{"compound": "vanadium chloride (V₂Cl)", "space_group": "C222", "system": "(001) surface, 17.2 Å thick film", "method": "DFT-PBE", "theoretical E_gap [eV]": 0.00}
{"compound": "Ba2HfO4", "space_group": "I4/mmm", "system": "(001) surface, 20.4 Å film", "method": "DFT (LDA)", "remark": "doubtful", "theoretical E_gap [eV]": 3.27}
{"compound": "Al₃BiAsSb", "space_group": "P3m1", "system": "(112̄0) surface, 6.4 Å thick film", "method": "DFT-PBEsol", "theoretical E_gap [eV]": 0.00}
{"compound": "InGaS3", "space_group": "R3c", "method": "DFT-HSE06", "theoretical E_gap [eV]": 1.60, "measured": "InGaS3 (P61): band gap = 2.73 eV (imaging spectroscopic ellipsometry)"}
{"compound": "TaWC2", "space_group": "Pmm2", "method": "r2SCAN+rVV10", "theoretical E_gap [eV]": 0.00}
{"compound": "CdPb", "space_group": "P-6m2", "method": "DFT-PBE", "theoretical E_gap [eV]": 0.00}
{"compound": "Hf₃S₄Se₂", "space_group": "C2/m", "method": "HSE06@PBE", "theoretical E_gap [eV]": 1.47}
{"compound": "cesium scandium molybdenum oxide (CsScMo₂O₈)", "space_group": "P3̄m1", "method": "DFT (LDA)", "theoretical E_gap [eV]": 3.50}
{"compound": "calcium germanide (CaGe₂)", "space_group": "P3̄m1", "method": "DFT-HSE06", "theoretical E_gap [eV]": 0.00}
{"compound": "lead tin selenide (PbSn₄Se₅)", "space_group": "I4/mmm", "system": "(100) surface, 6.3 Å thick film", "method": "DFT-PBEsol", "theoretical E_gap [eV]": 0.00}
{"compound": "Zn2SSe", "space_group": "R3m", "system": "(11-20) surface, 7.8 Å film", "method": "DFT (LDA)", "theoretical E_gap [eV]": 2.11}
{"compound": "hafnium iodide (HfI₄)", "space_group": "P2/c", "method": "DFT-r2SCAN", "theoretical E_gap [eV]": 2.33}
{"compound": "tungsten sulfide (WS₂)", "space_group": "P6₃/mmc", "system": "isolated sheet, layer count 1", "method": "HSE06@PBE", "theoretical E_gap [eV]": 2.46, "measured": "WS2 (P63/mmc): optical gap = 2.1 eV (monolayer)"}
{"compound": "Al₄Ga₂Se₃S₃", "system": "isolated sheet", "method": "DFT-r2SCAN", "theoretical E_gap [eV]": 2.43}
{"compound": "hafnium nickel silicide (HfNiSi)", "system": "(110)-cut slab, ca. 10 Å thick, in the ordered crystal's own setting, outermost Hf sites occupied by Pd", "method": "HSE03", "theoretical E_gap [eV]": 0.00}
{"compound": "Al2SbAs", "space_group": "P-4m2", "method": "PBE+D3(BJ)", "theoretical E_gap [eV]": 0.81}